Computed values

formula	space group	system	measured	method	remark	result
NaInSe2	R-3m	Ti substituting for In, 25% Ti	-	r2SCAN meta-GGA	-	largest on-site spin moment 0.775 μB
In5PAs4(11-20)	R3m	6.5 Å film	-	SevenNet-l3i5 (machine-learned potential)	-	γ_surf 0.46 J/m^2
zircon-type thorium orthosilicate	-	-	volume = 13.45 Å³/atom (diffraction)	r2SCAN+D3(BJ)-ATM	-	average volume per atom 13.4 Å³ per atom
MoP	P-6m2	(11-20) surface, 4.8 Å film	-	PET-OMAD-S (machine-learned potential)	-	γ_surf 2.48 J/m^2
SnSi4CGe4	Cm	neutral silicon-site vacancy (V_Si) (site 4 of 4), 30-atom cell	-	GFN1-xTB (tight binding)	-	D(E) averaged from about 0.4 eV below to about 0.4 eV above EF 0.341 states/eV per atom
indium gallium sulfide (InGaS3)	R32	(10-10) facet, 7.4 Å film	-	vdW-DF-cx	doubtful: it includes the strain energy of another functional's geometry	γ_surf 0.25 J/m^2
cobalt platinum nickel silicide (CoPt2NiSi4)	Pm	silver atom occupying a platinum lattice site (Ag_Pt) (next to 2 Co, 2 Pt and 6 Si), under +0.5% of biaxial strain in the (001) plane (on the ordered crystal's own axes), 25% Ag	-	rev-vdW-DF2	-	D(E) averaged from about 0.4 eV below to about 0.4 eV above EF 0.305 states/eV per atom
NiSi3P4	I-42m	-	a = 5.155, c = 10.345 Å (tetragonal famatinite type, 300 K, powder XRD)	DFT-LDA	-	cell parameter a 5.145 Å; lattice parameter c 10.29 Å